According to r2SCAN+rVV10, ScNa₃Cl₆ (space group P1) has a density of 2.21 g/cm³, an energy above competing phases of 31 meV/atom and a cohesive energy of 3.82 eV/atom.
At the r²SCAN level, Th₃CeO₈ (space group Pmmm) shows a density of 9.30 g/cm³, an energy above competing phases of 6 meV/atom and a cohesive energy of 7.78 eV/atom.
At the r²SCAN level, SnPdU (space group F4̄3m) shows a density of 10.29 g/cm³, an energy above competing phases of 34 meV/atom, a cohesive energy of 4.79 eV/atom and a states at Fermi level of 1.39 per eV per atom.
According to r²SCAN, Fe₄KB₄ (space group P4₂/n) has a density of 5.10 g/cm³, an energy above competing phases of 326 meV/atom, a cohesive energy of 4.83 eV/atom and a states at Fermi level of 0.33 per eV per atom.
At the r2SCAN+rVV10 level, BiLu₃S₆ (space group C2/m) shows a density of 6.24 g/cm³, an energy above competing phases of 102 meV/atom and a cohesive energy of 5.24 eV/atom.
At the r²SCAN level, Ag₁₄Pd₃Ba₂ (space group R3̄m) shows a density of 9.19 g/cm³, an energy above competing phases of 14 meV/atom, a cohesive energy of 3.16 eV/atom and a states at Fermi level of 0.33 per eV per atom.
At the r2SCAN+rVV10 level, BiLaSe (space group P4/nmm) shows a density of 8.07 g/cm³, an energy above competing phases of -73 meV/atom, a cohesive energy of 4.84 eV/atom and a states at Fermi level of 0.06 per eV per atom.
At the r2SCAN+rVV10 level, Be₃Bi₂S₆ (space group I4̄3m) shows a density of 4.44 g/cm³, an energy above competing phases of 78 meV/atom and a cohesive energy of 3.99 eV/atom.
According to r2SCAN+rVV10, MgCaCl₄ (space group I4₁/a) has a density of 2.41 g/cm³, an energy above competing phases of 45 meV/atom and a cohesive energy of 4.02 eV/atom.
At the r2SCAN+rVV10 level, Ba3Ir4B4 (space group I4/mmm) shows a density of 8.56 g/cm³ and a cohesive energy of 6.18 eV/atom.
According to r²SCAN, KSr4P2I3 (space group Immm) has a density of 3.80 g/cm³, an energy above competing phases of 64 meV/atom and a cohesive energy of 3.48 eV/atom.
Experimentally, Hf3N4 (cubic (c-Hf3N4), I-43d) has a density of 13.06 g/cm³. At the PBEsol level, Hf3N4 (space group C2/m) shows a density of 10.85 g/cm³ and an energy above competing phases of -42 meV/atom.
At the r²SCAN level, CuCo2PtTe6 (space group P-31m) shows a density of 8.55 g/cm³, an energy above competing phases of 61 meV/atom, a cohesive energy of 3.45 eV/atom and a states at Fermi level of 0.21 per eV per atom.
As measured, BP (F-43m) has a cohesive energy of 5.14 eV per atom (with the zero-point energy taken out). As measured, BP (zincblende, F-43m) has a density of 2.9693 g/cm³. At the r2SCAN+rVV10 level, BP (space group P4₂/mnm) shows a density of 2.83 g/cm³, an energy above competing phases of 157 meV/atom and a cohesive energy of 5.26 eV/atom.
At the r²SCAN level, CaBaSi (space group P4/nmm) shows a density of 3.37 g/cm³, an energy above competing phases of -40 meV/atom and a cohesive energy of 3.47 eV/atom.
At the r2SCAN+rVV10 level, Mo₂WCaS₄ (space group P1̄) shows a density of 5.95 g/cm³ and a cohesive energy of 5.46 eV/atom.
According to r²SCAN, GaCa₂PN₄ (space group I4̄) has a density of 3.97 g/cm³, an energy above competing phases of 86 meV/atom and a cohesive energy of 4.77 eV/atom.
Experiment gives ZnAg2SiS4 (monoclinic, Pc) a density of 4.366 g/cm³ (calculated from X-ray cell). At the r2SCAN+rVV10 level, kesterite ZnAg₂SiS₄ shows a density of 4.44 g/cm³, an energy above competing phases of -13 meV/atom and a cohesive energy of 3.75 eV/atom.
According to r2SCAN+rVV10, Ag₂CsI₃ (space group Cmcm) has a density of 5.17 g/cm³, an energy above competing phases of -6 meV/atom and a cohesive energy of 2.70 eV/atom.
At the r²SCAN level, AlVB₄ (space group P6/mmm) shows a density of 4.09 g/cm³, an energy above competing phases of 39 meV/atom and a states at Fermi level of 0.16 per eV per atom.
At the r2SCAN+rVV10 level, Hg₂(OH)F₃·H₂O (space group P2₁/m) shows a density of 7.12 g/cm³ and a cohesive energy of 2.93 eV/atom.
According to r²SCAN, Ru₆Ta₆SiTe₂₃ (space group Cm) has a density of 7.75 g/cm³, an energy above competing phases of 30 meV/atom, a cohesive energy of 4.35 eV/atom and a states at Fermi level of 0.25 per eV per atom.
At the r2SCAN+rVV10 level, ZnLiAsS₄ (space group I4̄) shows a density of 3.00 g/cm³, an energy above competing phases of 51 meV/atom and a cohesive energy of 3.30 eV/atom.
According to r2SCAN+D4, GaSiTe (space group P6₃mc) has a density of 4.66 g/cm³ and an energy above competing phases of 27 meV/atom.